Calculated properties

At the r²SCAN level, BaSr2Hg4 (space group Immm) (-3% biaxial strain in the (001) plane) shows a volume per atom of 32.1 Å³/atom.
At the rVV10 level, C6H10F6N2Si (space group P2/c) (at 2 GPa) shows a volume per atom of 8.6 Å³/atom. Experiment gives C6H10F6N2Si (P2/c) at ambient pressure a volume of 9.40 Å³/atom (100 K, diffraction).
According to r2SCAN+D3(BJ), carbon ditelluride (space group P4_2/mnm) has a volume per atom of 36.4 Å³/atom.
According to CHGNet 0.3.0+D3(BJ) (machine-learned potential), GeHF3 (space group P63) (at 8 GPa) (remark: doubtful: it relaxed to a cell whose proportions differ from the given one's by over 8%) has a volume per atom of 10.1 Å³/atom.